crystal  symmetry  case  theory  remark  result  experimental value
Ce2NpTaN6  P21/c  -  HSE06  -  computed E_gap 0.61 eV  -
Sc₂In₄O₉  No. 165  interstitial In, at the defect's most favorable μ limit  r2SCAN with HSE06 band edges  further charges may be stable  defect formation energy E^f for a mid-gap Fermi level 0.33 eV  -
TiGeO4  P21/c  Cr on Ti's site  r2SCAN with HSE06 band edges  -  classical energy barrier to non-radiative electron capture by the defect in charge state 0 0.27 eV  -
CsCaP₃O₉  No. 62  calculated at 300 K  r2SCAN  -  90% quantile of the κ_L-weighted phonon frequency distribution for a 100 nm grain size 454 1/cm  -
Ca₂NbO₄  No. 55  -  r2SCAN  -  principal EFG component V_zz at the Nb site -4.06 ×10²¹ V/m²; η of the EFG at Nb 0.90; Nb quadrupolar coupling constant C_Q (absolute value) 31.4 MHz; highest nuclear quadrupole resonance frequency of niobium 4.87 MHz  -
ZnMn3O10  P1  -  r2SCAN+U+rVV10  -  effective mass of electrons 6.50 m_0  -
CoIrGe  Pnma  -  r2SCAN + spin-orbit coupling  -  magnetocrystalline anisotropy K 2.50 MJ/m³; MAE 0.61 meV per magnetic atom; magnetic anisotropy field H_K 14 T; hardness parameter κ 3.99; BH_max limit 39 kJ/m³  -
CaZr4(PO4)6  R-3  at 300 K  r2SCAN  -  50% quantile of the κ_L-weighted phonon frequency distribution for a 100 nm grain size 73 1/cm; 90% quantile of the κ_L-weighted phonon frequency distribution for a 100 nm grain size 251 1/cm  -
NbFe₆P₄  No. 187  -  r2SCAN + spin-orbit coupling  -  orbital magnetic moment of niobium with spins along [243] 0.003 Bohr magnetons  -
RuVSe4  P1  -  HSE06  -  computed direct gap E_g^dir 0.48 eV  -
RbAu(IO3)4  C2  -  r2SCAN  -  RMS atomic displacement (I, a axis, 298 K) 0.103 Å; rms displacement of I along the b axis at 298 K 0.120 Å; square root of the c-axis mean-square displacement (MSD) of I at 298 K 0.106 Å; RMS atomic displacement (O, a axis, 298 K) 0.137 Å; rms displacement of O along the b axis at 298 K 0.144 Å; square root of the c-axis mean-square displacement (MSD) of O at 298 K 0.141 Å  -
Ti₄CrRh₃  No. 123  -  r2SCAN  -  mean spins by Hirshfeld partitioning (Cr) 1.19 μB  -
hydrogen trititanate (Ti₃O₅(OH)₂)  No. 12  using the r2SCAN-rVV10 relaxed structure  G₀W₀@PBE  -  computed E_gap 5.02 eV  Ti3O5(OH)2 (layered trititanate, C2/m): band gap 3.65 eV (nanostructure, UV-vis diffuse reflectance)
HfCo₇  No. 123  -  r2SCAN + spin-orbit coupling  -  magnetocrystalline anisotropy K 0.19 MJ/m³; MAE 0.016 meV per magnetic atom; magnetic anisotropy field H_K 0.38 T; hardness parameter κ 0.39; BH_max limit 273 kJ/m³  HfCo7 (orthorhombic): magnetic anisotropy constant 1.6 MJ/m³
V3Rh3Ir2  Immm  -  r2SCAN  -  principal EFG component V_zz at the Ir site -4.67 ×10²¹ V/m²; η of the EFG at Ir 0.54; Ir quadrupolar coupling constant C_Q (absolute value) 92.1 MHz; highest nuclear quadrupole resonance frequency of iridium 48.2 MHz  -
Ba7SeS5  Cmcm  -  r2SCAN+rVV10  -  principal EFG component V_zz at the Se site 4.71 ×10²¹ V/m²; η of the EFG at Se 0.36  -